Computed values

Cs2Al2BiAsH2 (space group P3m1), 1 + 1 superlattice / r2SCAN / cell volume per atom 27.5 Å³ per atom
rock salt zirconium(III) nitride (space group No. 225) / HSE06 / cell volume per atom 11.9 Å³ per atom [experiment: volume 11.99 Å³/atom (diffraction)]
trigonal HfZrNi2Au2Al2 (space group No. 156), 3 + 3 superlattice / PBEsol / density of states N(E) averaged over approximately EF ± 0.4 eV 0.470 states/eV per atom
orthorhombic PdAg2Se (space group No. 63) / SCAN+rVV10 (remark: doubtful: it includes the strain energy of another functional's geometry) / formation energy from the elements -0.13 eV per atom
trigonal Y2CuAgO4 (space group No. 164), 2 + 2 superlattice / DD-r2SCANH / calculated band gap 3.84 eV
Na2Cu2BrClI2 (space group P3m1), 1 + 1 superlattice / evGW0@PBEsol / calculated band gap 2.90 eV
tetragonal ZrTiMn2Co2Ga2 (space group No. 115), 2 + 2 superlattice / PBEsol / density of states N(E) averaged over approximately EF ± 0.4 eV 1.049 states/eV per atom / spin polarization near the Fermi level -59.86 % / largest local spin magnetic moment μ_spin 1.090 μ_B
monoclinic Ti2TaMoCu2 (space group No. 11), 2 + 2 superlattice / r2SCAN / calculated band gap 0.00 eV
orthorhombic YZn2AlGa (space group No. 28), 2 + 2 superlattice / PET-MAD-S 1.6 (machine-learned potential) / Hill shear modulus 41.70 GPa / Young's modulus (Voigt–Reuss–Hill average) 106.7 GPa / VRH Poisson's ratio 0.279 / polycrystalline longitudinal elastic wave velocity vl 4.833 km s⁻¹ / transverse wave speed cT in a polycrystalline solid 2.676 km s⁻¹ / Debye temperature from elastic constants 338.4 K
Ta3Nb3Pt2 (space group R32), 1 + 1 superlattice / r2SCAN / formation energy from the elements -0.46 eV per atom
Y4PTeSe2 (space group P2/m) / r2SCAN / formation energy from the elements -1.91 eV per atom
tetragonal ZrTiGe (space group No. 129) / rSCAN / density of states N(E) averaged over approximately EF ± 0.4 eV 0.784 states/eV per atom
tetragonal Fe4Al3Si (space group No. 123) / PBEsol / a-axis length 2.807 angstrom / c-axis lattice parameter 11.32 angstrom / ρ 6.190 g/cm³ / nearest-neighbor distance averaged over all atoms 2.421 angstrom / mean bond length at the Fe site for 8-fold coordination 2.438 angstrom
tetragonal Rh3Mg2In (space group No. 123) / rMS-RPBEl (remark: doubtful: it includes the strain energy of another functional's geometry) / formation energy from the elements -0.46 eV per atom
Co2HfSiGe (space group P4/mmm), 2 + 2 superlattice / r2SCAN / cell volume per atom 13.6 Å³ per atom
hexagonal bismuth selenide chloride (space group No. 186) / HSE06+D3(BJ) / formation energy from the elements -0.71 eV per atom